Calculated properties

Ba2SrCaZr4O12 (space group I4/mmm)
functional: DFT-PBE
volume: 14.7 Å³ per atom

SiGeO₄ (space group I4₁md, no. 109)
functional: DFT (LDA)
volume: 8.5 Å³ per atom

HfGa2-type TiAl₂
functional: PET-OMAD-S (machine-learned potential)
volume: 15.6 Å³ per atom
observed: TiAl2 (Cmmm): volume 16.09 Å³/atom (diffraction)

H₄NF (space group P6₃mc, no. 186)
functional: r2SCAN+D3(BJ)
volume: 10.0 Å³ per atom
observed: volume 10.17 Å³/atom (diffraction)

CaSiTe3 (space group R3m)
functional: rev-vdW-DF2
volume: 29.2 Å³ per atom

Zr5ScGaTe2 (space group Amm2)
functional: PET-OMat-S (machine-learned potential)
volume: 21.9 Å³ per atom

PdSeS (space group P212121)
functional: DFT-PBEsol
volume: 19.8 Å³ per atom

TaVP₂O₁₀ (space group Cm, no. 8)
functional: PBE+U
volume: 12.6 Å³ per atom

bcc In
functional: MACE-MPA-0 (machine-learned potential)
volume: 27.5 Å³ per atom
observed: In (I4/mmm): volume 26.02 Å³/atom (diffraction)

InBi (space group P4/nmm)
functional: DFT-PBEsol
volume: 29.1 Å³ per atom
observed: volume 29.88 Å³/atom (diffraction)

RuRhAl₂ (space group P4/mmm, no. 123)
functional: PET-MAD-S 1.6 (machine-learned potential)
volume: 13.2 Å³ per atom

MnFe₂Co (space group Imm2, no. 44)
functional: MEAM (force field)
volume: 11.7 Å³ per atom